MoIrGe (F-43m, #216)
functional: DFT-r2SCAN
bulk resistivity at room temperature: 33 μΩ·cm

La4Pt3O8 (I4/mmm, #139), fixed La4Ni3O8 cell
functional: DFT-PBEsol
softest optical mode frequency at q = 0 (negative if unstable): -148.2 cm^-1

NbRu5Al4 (P4/mmm, #123)
functional: DFT-PBEsol
cell volume per atom: 14 A^3/atom

Cu2Ga2SeTe3 (C2, #5)
functional: DFT-HSE06
min. Te–1NN distance: 2.584 Å
longest Te–X distance (X = first-shell neighbor): 2.642 Å

AuNiSb (F-43m, #216)
functional: DFT-HSE06
remark: without LO-TO splitting
maximum zone-center phonon frequency (no LO-TO splitting): 211 cm^-1

germanium selenide (Pmmn, #59)
functional: r2SCAN+rVV10
cell volume per atom: 23 A^3/atom
experimental value: GeSe (Pnma): volume = 22.57 Å³/atom (diffraction)

Mg2Au4Se3S5 (P1, #1)
functional: PET-OMat-S (machine-learned potential)
polycrystalline transverse sound velocity: 1.861 km/s
Debye temperature derived from elastic moduli: 224.4 K

BaAg2Sn2 (I4/mmm, #139), +1.5% equibiaxial strain in (100)
functional: DFT-PBEsol
unit cell dimension c: 11.54 Å
crystal density: 7.392 g/cm^3
mean nearest-neighbour (NN) spacing: 2.961 Å
min. Sn–1NN distance: 2.778 Å
longest Sn–X distance (X = first-shell neighbor): 2.907 Å
perpendicular strain ε_⊥ along the (100) normal: -0.977 %
experimental value: unstrained BaAg2Sn2 (ThCr2Si2 type, I4/mmm): a = 4.81, c = 11.35 Å (X-ray diffraction), density = 7.47 g/cm³ (X-ray density, X-ray diffraction)